Q: What does DFT-r2SCAN give for a sheet of HfZrSe4?
A: The EA is 5.10 eV.

Task: estimate the LDA+U result for a 2D sheet of CaH2O2.
Answer: hole effective mass (harmonic mean over directions) 1.243 m₀

Q: What does PET-OMAD-S (machine-learned potential) give for LiTaO3 (Cmcm) (-1% isotropic strain within the (100) plane)?
A: The mean atomic volume is 13.7 Å³/atom.
In experiments on unstrained LiTaO3 (R3c), the volume is 10.56 Å³/atom (diffraction).

Task: estimate the DFT-PBEsol result for Ga2AlN3 (P3m1).
Answer: mean atomic volume 11.1 Å³/atom

Q: What does DFT (LDA) give for In2TeN (Ama2)?
A: The hole effective mass (harmonic mean over directions) is 0.620 m₀.

Task: estimate the HSE06@PBE result for Cs2Ca2Cl5Br (Cmmm).
Answer: theoretical energy band gap 6.41 eV

Task: estimate the DFT-PBE result for DyNiAs (P6_3/mmc).
Answer: cell parameter a 4.062 angstrom and c-axis lattice parameter 15.31 angstrom

Q: What does SevenNet-0 (machine-learned potential) give for CdZn2O3 (R3) (at 5 GPa)?
A: The mean atomic volume is 13.3 Å³/atom.

Task: estimate the DFT-PBEsol result for CrTa2CN2 (Imm2).
Answer: enthalpy of formation -0.79 eV per atom

Task: estimate the DFT (LDA) result for SiGe3 (P-4m2).
Answer: mean atomic volume 21.8 Å³/atom

Q: What does DFT-PBE give for LiPC2O6 (R32) (at the lattice parameters of LiFeC2O6)?
A: The avg. NN distance r_NN is 1.470 angstrom and the average nearest-neighbor distance at the 6-coordinate P site is 2.094 angstrom.

Task: estimate the TPSS result for ScIn2AlO6 (R3) (remark: doubtful: it includes the strain energy of another functional's geometry).
Answer: enthalpy of formation -2.45 eV per atom